Calculated properties

According to HSE06 hybrid DFT, MgSc2Fe (P4/mmm) (-1% biaxial strain in the (001) plane) has a volume per atom of 19 Å³ per atom.
According to r2SCAN+D3(BJ)+SOC, NbSeTa (No. 107) has a mean density of states in a window of roughly ±0.4 eV centred on E_F of 0.536 states/eV per atom.
At the evGW0@PBEsol level, Ge2N4Si (No. 122) (-1% uniaxial strain parallel to [001]) shows a photon energy at which the absorption coefficient reaches 10 μm⁻¹ of 6.074 eV, a power reflection coefficient at 589 nm of 12.86 %, a real part of the complex refractive index at 589 nm of 2.118, an extinction coefficient k at 589 nm of 0.000, a real part of the complex refractive index at 193 nm of 2.582 and an extinction coefficient k at 193 nm of 0.202.
According to r2SCAN meta-GGA, ordered In0.5Ga0.5As (No. 74) has a ΔH_f of -0.1 eV atom⁻¹.
According to PET-OMat-S (machine-learned potential), C8MoNb4Si3 (No. 156) has a volume per atom of 13 Å³ per atom.
At the DFT (PBEsol) level, BiCs4Cu2P (No. 38) shows a volume per atom of 36 Å³ per atom.
According to DFT (PBEsol), ordered Sr0.2Ca0.8O (No. 12) has a ΔH_f of -3.0 eV atom⁻¹.
According to DFT (PBEsol), PbSnO3 (lead metastannate) (No. 87) (P = 5 GPa) has a theoretical direct band gap of 1.793 eV. Measurements on PbSnO3 (Fd-3m) at ambient pressure find a band gap of 2.8 eV (powder, UV-vis diffuse reflectance).
According to PBEsol+D3(BJ), ordered GaSe0.75S0.25 (No. 8) (+2.25% shear, axes [010] and [100]) has a hole conductivity effective mass (directional harmonic mean) of 0.292 m_0.
At the PET-OMat-S (machine-learned potential) level, InKS2 (No. 33) shows a frequency of the lowest Γ-point optical mode (negative values denote imaginary frequencies) of 42.68 cm⁻¹.
At the HISS+SOC level, Nb8Ni3Pd (C2/m) shows a theoretical band-gap energy of 0.0 eV.
At the B3LYP level, CdCsLaTe3 (No. 63) (+0.75% uniaxial strain parallel to [100]) shows a theoretical band-gap energy of 2.9 eV.